Calculated properties

chalcostibite CuSbS₂; r2SCAN+D4; atomic volume: 21 A^3/atom; vs expt.: volume = 20.70 Å³/atom (diffraction)
YPtAs(101̄4) slab (P6₃/mmc, No. 194); r²SCAN; surface energy σ: 1.1 J/m^2
LaNiC₂ (Amm2, No. 38); PBEsol; K0: 149 GPa
Cu₅AuGa₂Al₄O₁₂ (P2/m, No. 10); DD-r2SCANH with spin-orbit coupling; calculated VBM–CBM gap: 3.2 eV
PtSO4 (Im-3m); r²SCAN; K0: 41 GPa
KPdSn₃ (I4mm, No. 107); r²SCAN; D_calc: 6.18 g/cm³; formation energy ΔEcp relative to the most competing phases: 19 meV per atom; cohesive energy (E_coh): 3.29 eV per atom; N(EF): 0.45 per eV per atom
Ag₂W₂O₇ (Fd3̄m, No. 227); r²SCAN; E_form: -1.6 eV per atom
BaLa₂Hf₆N₉ (C2/m, No. 12); r²SCAN; net magnetization: 0.0 μ_B/atom